Computed values

Compound	Symmetry	System	Theory	Remark	Result	experiment
Li5Tl4Ag4Zn2In5S20	I-4	-	r2SCAN+rVV10	-	magnetization M 0.00 μB/atom	-
VFe5CoPd	P4/mmm	-	r2SCAN meta-GGA	-	K_0 170 GPa	-
Mg3CdS4	P-43m	-	r2SCANh	-	E_form -1.47 eV per atom	-
LiGaTi2N4	I-4	Al_Ti	r2SCAN, against HSE06's band edges	-	defect donor level below the conduction band edge 2.26 eV; E_A − E_V 0.99 eV; deepest defect level measured from the nearest band edge 0.99 eV	-
Ti3N(10-10)	R-3c	-	r2SCAN meta-GGA	-	work function Φ 3.18 eV	-
Sr3Nb2O7	Cmcm	-	r2SCAN meta-GGA	-	magnetization M 0.00 μB/atom	-
Tl2VO4(AsO4)	I-4	-	r2SCAN+rVV10	-	E_form -1.53 eV per atom	-
CuHf2BTe2	P3m1	-	r2SCAN meta-GGA	-	E_form -0.58 eV per atom	-
SrSn2Bi	R-3m	-	r2SCAN+rVV10	-	mass density 7.33 g/cc; E_hull (compound itself excluded from the hull) 50 meV/atom; cohesive energy (E_coh) 3.29 eV per atom; DOS at the Fermi level 0.42 per eV per atom	-
Zr4Tl2AlN2	R3m	-	r2SCAN meta-GGA	-	E_form -0.94 eV per atom	-
K2V(PO4)2	P-3	element: Li	r2SCAN+U	-	average binding energy E_b of Li inserted into the lattice voids 2.93 eV; average Li intercalation voltage 2.93 V; volume expansion upon Li insertion 3.7 %; E_hull of the Li-filled phase (that phase excluded from the hull) 27 meV/atom	-
NdNi4B	Imma	-	r2SCAN meta-GGA	-	mass density 8.57 g/cc; E_hull (compound itself excluded from the hull) -16 meV/atom; DOS at the Fermi level 0.43 per eV per atom	-
Ir2Si(100)	P2/m	-	r2SCAN meta-GGA	-	work function Φ 4.94 eV	-
cesium strontium iodide	Cmcm	-	r2SCAN+U ΔSCF, scaled to measurement	-	predicted lowest Ce³⁺ 4f → 5d excitation energy 3.19 eV	-
NaLaCo2O5	Pnma	-	r2SCAN+U	-	magnetization M 0.00 μB/atom	-
AgSc15O15(SeO3)7(SeO4)	P1	-	r2SCAN meta-GGA	-	magnetization M 0.00 μB/atom	-
NiCoSn2O6	R-3	-	r2SCAN+U	-	cell volume per atom 11.3 Å3/atom	-
Y2BiO	P4/nmm	-	r2SCAN meta-GGA	-	magnetization M 0.00 μB/atom	-
LaAlBr6	P-1	-	PBEsol, at the ground state's structure	-	Ce(III) 5d level depth below E_C (est.) 0.93 eV	-
B3 beryllium sulfide	-	-	r2SCAN meta-GGA	-	mass density 2.35 g/cc; E_hull (compound itself excluded from the hull) -1225 meV/atom; cohesive energy (E_coh) 4.59 eV per atom	density 2.36 g/cm³ (ZnS type), cohesive energy 200.8 kcal/mol (zincblende)
Hf2Zr4Ru7Ag2	I4/mmm	-	r2SCAN meta-GGA	-	magnetization M 0.00 μB/atom	-
VNi3	Pmmn	-	r2SCAN meta-GGA	-	shear elastic modulus 90 GPa; Young's modulus (Y) 240 GPa	-
CaN7	C2/m	-	HSE06 hybrid DFT	-	calculated band gap 0.00 eV	-
Li8TaO6	P-1	(100) surface	r2SCAN meta-GGA	-	surface formation energy 0.00 J/m²	-
InRe3N6	P6322	-	r2SCAN meta-GGA	-	magnetization M 0.00 μB/atom	-
HfV2O7	C2	-	r2SCAN meta-GGA	-	cell volume per atom 14.8 Å3/atom	HfV2O7 (Pa-3): volume 16.77 Å³/atom (diffraction)
TiNb3S6	P6322	-	r2SCAN+rVV10	-	cell volume per atom 18.0 Å3/atom	-
MgCu3(0001)	R3m	-	r2SCAN meta-GGA	on the first side of (0001), C nearest to Cu, O to Mg	dissociative adsorption barrier of gas-phase CO2 (r2SCAN) 0.11 eV	-
glaserite-type K3ScV2O8	-	-	r2SCAN meta-GGA	-	E_form -2.79 eV per atom	-
Rb2CaHfO4	Pbcm	-	HSE06 hybrid DFT	-	calculated band gap 5.55 eV	-
Ni6Cd2TlSn2	R-3m	-	r2SCAN meta-GGA	-	K_0 115 GPa	-
manganese disilicide	I4/mmm	-	DFT (PBEsol)	-	mass density 5.35 g/cc; E_hull (compound itself excluded from the hull) 72 meV/atom; DOS at the Fermi level 0.20 per eV per atom	MnSi2 (phase not stated): density 5.24 g/cm³ (286 K)